Simulation summary

When tetragonal Ga2AlNAs2 in I-4m2 is calculated with PET-OMAD-S (machine-learned potential), the lowest optical-branch frequency at the BZ center (negative for an imaginary mode) is 72.88 cm-1.
We ran optB86b-vdW on η-MgZn2 in P63/mmc and found that its mean atomic volume is 16 Å^3/atom. As measured, it has a volume of 16.23 Å³/atom (diffraction).
When 2H-tungsten(IV) selenide (+0.5% (0001) biaxial strain) is calculated with PBE+D3(BJ), the static dielectric constant ε_0 is 13. In the lab, unstrained WSe2 (P63/mmc) shows a static permittivity of 16 (in the basal plane).
When trigonal Ga2AlP3 in P3m1 is calculated with PBE, the mean atomic volume is 21 Å^3/atom.
When rhombohedral silver chromium diselenide in R3m (+1% equibiaxial strain in (0001), other strain components zero) is calculated with PBE0, the largest on-site spin moment is 3.046 Bohr magnetons. In experiments on unstrained AgCrSe2 (hexagonal delafossite-type, polar R3m), the ordered moment is 2.53 μB (for Cr, 1.5 K, neutron powder diffraction).
When trigonal ordered Hf1.5Zr0.5NbN3 in P3m1 (-3% (0001) biaxial strain) is calculated with PBE, the mean density of states in a window of roughly ±0.4 eV centred on E_F is 0.324 states/eV per atom, the ΔE vs. the undeformed cell is 29.07 meV/atom and the mean biaxial stress (tension positive) is -13.53 GPa.
When orthorhombic ordered Ge0.5Si0.5O2 in C2221 (under uniaxial strain of -1% in the [001] direction) is calculated with PET-OMAD-S (machine-learned potential), the mean atomic volume is 14 Å^3/atom.
We ran LDA on orthorhombic TaW3Si8 in Pmmm (+3% (001) biaxial strain) and found that its theoretical energy band gap is 0.0 eV.
We ran PET-OMat-S (machine-learned potential) on hexagonal ScTaFe4 in P63mc and found that its bulk modulus is 100 GPa.
When rhombohedral lutetium orthotantalate in R-3m is calculated with PBE, the theoretical energy band gap is 2.6 eV.
We ran HSEsol on cubic PbZrO3 in Pm-3m and found that its theoretical energy band gap is 3.4 eV.
When monoclinic ordered Ge0.5Si2.5N4 in Pm (+2% (001) biaxial strain) is calculated with PBEsol, the mean biaxial stress (tension positive) is 8.353 GPa.